HSE06+D3(BJ) gives NbSnS2Se2 [P-6m2, #187] a formation energy of -0.6 eV atom⁻¹.
r2SCAN+SOC gives Ag2ZnSnTe4 [I-4, #82] (under biaxial strain of +1.5% in the (001) plane) a computed lowest direct bandgap of 0.215 eV.
DFT (PBEsol) gives Zn4SeTe3 [P-4m2, #115] a mean atomic volume of 26 Å^3/atom.
PET-MAD-S 1.6 (machine-learned potential) gives HfNbTa2Ge2 [Cmcm, #63] (under an applied pressure of 5 GPa) a mean atomic volume of 17 Å^3/atom.
DFT (r2SCAN) gives Pt4SeS3 [I-42m, #121] a K0 of 137 GPa.
DFT (PBEsol) gives ScIrRhGa [F-43m, #216] (with the lattice vectors of ScIrCoGa) a frequency of the lowest Γ-point optical mode (negative values denote imaginary frequencies) of 186.9 cm-1.
DFT (r2SCAN) gives SnGeSi4 [Imm2, #44] a K0 of 80 GPa.
DFT (r2SCAN) gives AlBAsSb [Pmm2, #25] (under biaxial strain of -0.5% in the (001) plane) a lattice parameter a of 3.791 Å, a lattice constant b of 3.840 Å, a lattice parameter c of 5.687 Å, a calculated density of 4.704 g/cm3, an average nearest-neighbor distance ⟨dNN⟩ of 2.293 Å and a d_min(As–first shell) of 2.217 Å.
hybrid DFT (HSE06) gives Hf2Au3Ag [P4mm, #99] an average DOS within approximately ±0.2 eV of the Fermi level of 0.341 states/eV per atom.
OFR2 gives Ti3PtN [Pm-3m] a formation energy of -1.3 eV atom⁻¹.
SCAN predicts that Ag4HF3 [Pm-3m, #221] (remark: doubtful: it includes the strain energy of another functional's geometry) has a formation energy of -0.7 eV atom⁻¹.
DFT (PBEsol) predicts that CsRbLi2Zn2S4 [C2] has a static k value of 10.
PET-OMAD-S (machine-learned potential) gives Cu3Ag [I4/mmm, #139] a mean atomic volume of 13 Å^3/atom.
vdW-DF2 gives RbClF2 [R-3m, #166] a mean atomic volume of 27 Å^3/atom.
DFT (r2SCAN) predicts that Pb4Se5S3 [Cm] has a formation energy of -0.1 eV atom⁻¹.
HISS predicts that ZnAl2Se4 [P-42m] has a computed lowest direct bandgap of 3.618 eV. As measured, ZnAl2Se4 (I-4) has a band gap of 3.52 eV (at 13 K, by optical spectroscopy, on a single crystal).
DD-r2SCANH gives Hf2ZrGeO8 [I-4, #82] a computed band gap of 6.8 eV.
r2SCAN+rVV10 gives MoV2S6 [R-3, #148] an average DOS within approximately ±0.2 eV of the Fermi level of 0.566 states/eV per atom.
DFT (r2SCAN) predicts that YNbO4 [P21/c] has a frequency of the lowest Γ-point optical mode (negative values denote imaginary frequencies) of -154.4 cm-1, a mean high-frequency relative permittivity of 4.944 and a n∞ (orientational average) of 2.223.
evGW@r2SCAN predicts that CsGaSe2-mC16 [C2/c] (on the lattice of CsAlSe2) has a computed band gap of 4.8 eV.
GFN1-xTB (tight binding) gives Ga2AlP3 [P3m1] a frequency of the lowest Γ-point optical mode (negative values denote imaginary frequencies) of 46.45 cm-1.
PET-OMAD-S (machine-learned potential) predicts that half-Heusler LiAlSi has a polycrystalline shear modulus in the Voigt-Reuss-Hill approximation of 50.76 GPa, a modulus of elasticity (Hill average) of 121.5 GPa, a c11 of 126.1 GPa, a c12 of 37.22 GPa, a c44 of 55.46 GPa and a highest phonon frequency at q = 0 for the cell used in the calculation of 400.9 cm-1.
DFT (r2SCAN) predicts that TaPd4 [I4/m, #87] has a frequency of the lowest Γ-point optical mode (negative values denote imaginary frequencies) of 112.2 cm-1.
DFT (r2SCAN) gives Nb3MoAl2C2 [P3m1, #156] a computed band gap of 0.0 eV.
PBEsol+SOC predicts that W5Au [Cmmm] has an average DOS within approximately ±0.2 eV of the Fermi level of 0.561 states/eV per atom.
DFT (LDA) gives BeCd2ZnSe4 [R3m, #160] (remark: doubtful: it includes the strain energy of another functional's geometry) a formation energy of -0.5 eV atom⁻¹.
DFT (PBEsol) predicts that Ca5Sb2OTe [P4/mmm, #123] (remark: without LO-TO splitting) has a highest Γ-point phonon frequency of 364 cm-1.
PET-MAD-S 1.6 (machine-learned potential) predicts that cubic trivanadium silicide (under uniaxial strain of -2% in the [110] direction) has a frequency of the lowest Γ-point optical mode (negative values denote imaginary frequencies) of 172.5 cm-1.
DFT (PBEsol) predicts that Ca2Pd2Cu [Immm, #71] (remark: without LO-TO splitting) has a highest Γ-point phonon frequency of 224 cm-1.
SCAN0 gives tetragonal SrC2 [I4/mmm] (-3% biaxial strain in the (001) plane) a computed lowest direct bandgap of 4.562 eV.
hybrid DFT (HSE06) gives Li2CdSnBr6 [R3, #146] a computed band gap of 3.3 eV.
revTPSS predicts that Cd4Se3Te [Pm, #6] has a formation energy of -0.5 eV atom⁻¹.